Co3Ni (Pm-3m), external pressure of 6 GPa by DFT-HSE06 → mean atomic volume 10.7 Å³ per atom
Al2BP2As (P3m1), -0.5% equibiaxial strain in (10-10) by rMS-RPBEl → mean atomic volume 18.5 Å³ per atom
Rb2HOBr (P2_1/m) by optPBE-vdW → mean atomic volume 26.9 Å³ per atom
ordered LiGaSe0.5S0.5Te (P1) by DFT (LDA) → mean atomic volume 24.3 Å³ per atom
CsNO2 (Imm2) by Hartree-Fock → mean atomic volume 28.1 Å³ per atom
CuGa3As2Te2 (P-4m2) by GAM → mean atomic volume 27.4 Å³ per atom
rutile TiO2 by MS-PBEl → mean atomic volume 10.7 Å³ per atom; vs measured: volume = 10.39 Å³/atom (diffraction)
In2GaAl3Sb6 (P-4m2) by DFT-PBEsol → mean atomic volume 30.8 Å³ per atom
GaAl2P2Sb (I-4m2), external pressure of 2 GPa by PET-MAD-S 1.6 (machine-learned potential) → mean atomic volume 22.5 Å³ per atom
ZrVBr6 (P-31m) by vdW-DF2 → mean atomic volume 32.8 Å³ per atom
Ti3MoWAl (I4/mmm) by HSEsol → mean atomic volume 15.6 Å³ per atom
La3FeSn (P4mm) by N12 → mean atomic volume 27.6 Å³ per atom
AuIn3P2Te2 (P-4m2) by HISS+SOC → mean atomic volume 28.6 Å³ per atom
SrGeS2 (R-3m) by vdW-DF2 → mean atomic volume 26.1 Å³ per atom
w-AlN, -1.2% equibiaxial strain in (10-10) by DFT-r2SCAN → mean atomic volume 10.2 Å³ per atom; vs measured: unstrained AlN (P63mc): volume = 10.43 Å³/atom (diffraction)
ZrTi4MoN6 (P3m1) by DFT-HSE06 → mean atomic volume 9.8 Å³ per atom
ordered Ba0.5Ca0.5BiO2I (Amm2), +2% equibiaxial strain in (001) by DFT-r2SCAN → mean atomic volume 24.1 Å³ per atom
ordered Cs0.5Rb0.5Te (Pmc2_1) by DFT (LDA) (remark: doubtful: it relaxed to a cell whose proportions differ from the given one's by over 8%) → mean atomic volume 37.9 Å³ per atom
rock-salt ZrN, +1.2% uniaxial deformation along [001] by revTPSS → mean atomic volume 12.1 Å³ per atom; vs measured: unstrained ZrN (Fm-3m): volume = 11.99 Å³/atom (diffraction)
Ti2NbSi2 (P4/mbm), +1.5% uniaxial deformation along [110] by DFT-HSE06 → mean atomic volume 15.3 Å³ per atom
ZrNi2Si2 (I4/mmm), +1.2% equibiaxial strain in (001) by SevenNet-l3i5 (machine-learned potential) → mean atomic volume 13.9 Å³ per atom; vs measured: unstrained ZrNi2Si2 (I4/mmm): volume = 13.61 Å³/atom (diffraction)
chalcopyrite BeCN2 (I-42d) by DFT (LDA) → mean atomic volume 6.0 Å³ per atom
TaNb2Al (P4/mmm) by PET-OMAD-S (machine-learned potential) → mean atomic volume 17.2 Å³ per atom
K4InBr5 (I4/m) by DFT-r2SCAN → mean atomic volume 36.2 Å³ per atom
GaAl4N2P3 (I-4m2), +0.8% biaxial strain in the (001) plane by DFT-r2SCAN → mean atomic volume 15.9 Å³ per atom
Mg2Sc2Ni (Fmmm) by HISS → mean atomic volume 20.3 Å³ per atom
Ge9C (R3m), +0.8% uniaxial strain along [0001] by GFN1-xTB (tight binding) → mean atomic volume 22.1 Å³ per atom
Ga4SnBi2Se (I-42m) by DFT-HSE06 → mean atomic volume 29.6 Å³ per atom
SrHfV2O8 (P-3m1) by TM → mean atomic volume 15.5 Å³ per atom
IrPtGe (P-62m) by DFT-r2SCAN → mean atomic volume 15.1 Å³ per atom
BeO2 (Pa-3), -1% biaxial strain in the (001) plane by DFT-PBEsol → mean atomic volume 6.4 Å³ per atom
TiAgAl2 (P-6m2) by PET-OMAD-S (machine-learned potential) → mean atomic volume 16.0 Å³ per atom